- Sc3Al2N5 (R-3m), -1.5% biaxial strain in the (0001) plane: revTPSS computed minimum direct band gap 1.395 eV
- collapsed tetragonal CaFe2As2 (I4/mmm): SevenNet-0 (machine-learned potential) heat of formation -0.58 eV atom⁻¹
- NaLaPb2O6 (No. 121): mBJ hole conductivity effective mass (directional harmonic mean) 0.797 m0
- Li2TeO3 (lithium tellurite) (No. 15), -1.2% biaxial strain in the (001) plane: PBE+D3(BJ) strain energy per atom 1.345 meV per atom, direction-averaged in-plane stress σ_ip (positive for tension) -1.102 GPa
- HfZr2TiO8 (No. 115), at 8 GPa: DFT (PBE) a-axis lattice constant 3.528 Å, c 10.29 Å, density ρ 6.957 g cm⁻³, mean nearest-neighbour distance 2.026 Å, distance from zirconium to the closest atom in its first coordination shell 2.036 Å, first-shell Zr bond distance (max.) 2.047 Å
- CrF2 (chromium difluoride) (No. 14), +1.5% uniaxial strain along [100]: DFT (PBEsol) cell volume per atom 13.0 Å3/atom; vs measured: unstrained CrF2 (P21/c): volume = 12.96 Å³/atom (diffraction)
- CrNbSe4, free-standing 2D crystal, +2.4% biaxial strain in its plane: DFT (PBEsol) vacuum work function 5.25 eV
- Ga2InAsSb2 (No. 119), +3% shear strain between [001] and [110]: MACE-MPA-0 (machine-learned potential) strain energy per atom -1.639 meV per atom, σ_shear -0.079 GPa
- Ti2SiGe (No. 47), +0.75% biaxial strain in the (001) plane: DFT (PBE) (remark: doubtful) strain energy per atom 1.013 meV per atom
- NbPt3S6Se2 (No. 10), at 8 GPa: PBE+D3(BJ) first-shell Pt bond distance (max.) 2.571 Å, dilatation ΔV/V -11.17 %
- Ni4B3 (No. 15), +1% biaxial strain in the (100) plane: DFT (PBE) cell volume per atom 8.7 Å3/atom; vs measured: unstrained Ni4B3 (C2/c): volume = 8.52 Å³/atom (diffraction)
- WMoSe4, free-standing 2D crystal, on the lattice of WMoS4: DFT (PBE) valence band maximum below the vacuum level 5.05 eV